Within DFT-PBE, trigonal Al3P2As (space group P3m1) (+2.4% (0001) biaxial strain, out-of-plane dimension fixed) (remark: without LO-TO splitting) is found to have an ω_max(Γ) of 410 cm-1. Si2GeSn (space group Pm) (+1.5% biaxial strain in the (010) plane) was studied in GFN1-xTB (tight binding) (remark: without LO-TO splitting), where its ω_max(Γ) equals 481 cm-1. Experiment gives unstrained SiO2 (P3221) a highest zone-centre phonon of 1157 cm⁻¹ (1.5 K, infrared reflectivity fit). Within PET-OMAD-S+D3(BJ) (machine-learned potential), alpha-quartz silica (space group P3_221) (+1% biaxial strain parallel to (0001)) (remark: without LO-TO splitting) is found to have an ω_max(Γ) of 1120 cm-1. rhombohedral ordered Hg0.5Zn0.5S (space group R3m) was studied in DFT (LDA) (remark: without LO-TO splitting), where its ω_max(Γ) equals 336 cm-1. In experiments on MgF2 (P42/mnm), the highest zone-centre phonon is 515 cm⁻¹ (polarized Raman scattering at room temperature). orthorhombic magnesium fluoride (space group Pnma) was studied in DFT-PBE (remark: without LO-TO splitting), where its ω_max(Γ) equals 500 cm-1. Within DFT-PBEsol, 9R Li (space group R-3m) (remark: without LO-TO splitting) is found to have an ω_max(Γ) of 283 cm-1. Experimentally, unstrained CuBr (F-43m) has a highest zone-centre phonon of 138 cm⁻¹ (single crystal, 80 K, Raman). gamma-copper(I) bromide (space group F-43m) (under uniaxial strain of +2% in the [111] direction) was studied in PET-OMAD-S (machine-learned potential) (remark: without LO-TO splitting), where its ω_max(Γ) equals 145 cm-1. Within DFT-PBEsol, hexagonal MgCuO2 (space group P-6m2) (remark: without LO-TO splitting) is found to have an ω_max(Γ) of 556 cm-1. cubic Ba2TiMnO6 (space group Fm-3m) was studied in DFT-PBEsol (remark: not the ground state; without LO-TO splitting), where its ω_max(Γ) equals 704 cm-1. hexagonal tantalum nitride (space group P6_3mc) was studied in PET-MAD-S 1.6 (machine-learned potential) (remark: without LO-TO splitting), where its ω_max(Γ) equals 704 cm-1. A sheet of BiSbSe2Te (+2.25% biaxial strain in its plane) was studied in DFT (LDA) (remark: without LO-TO splitting), where its ω_max(Γ) equals 181 cm-1. cubic LaScAl2O6 (space group Fm-3m) was studied in SevenNet-l3i5 (machine-learned potential) (remark: without LO-TO splitting), where its ω_max(Γ) equals 797 cm-1. tetragonal Ti2Ag (space group I4/mmm) was studied in CHGNet 0.3.0 (machine-learned potential) (remark: doubtful: it relaxed to a cell whose proportions differ from the given one's by over 8%; without LO-TO splitting), where its ω_max(Γ) equals 202 cm-1. 1T-PtSe2 (space group P-3m1) (+2.4% uniaxial strain along [1-100]) was studied in PBE+D3(BJ) (remark: without LO-TO splitting), where its ω_max(Γ) equals 214 cm-1. trigonal V2HfCN2 (space group P3m1) was studied in MACE-MPA-0 (machine-learned potential) (remark: without LO-TO splitting), where its ω_max(Γ) equals 524 cm-1. Within PET-OMat-S+D3(BJ) (machine-learned potential), W2Se3Te (space group Pmc21) (remark: without LO-TO splitting) is found to have an ω_max(Γ) of 292 cm-1.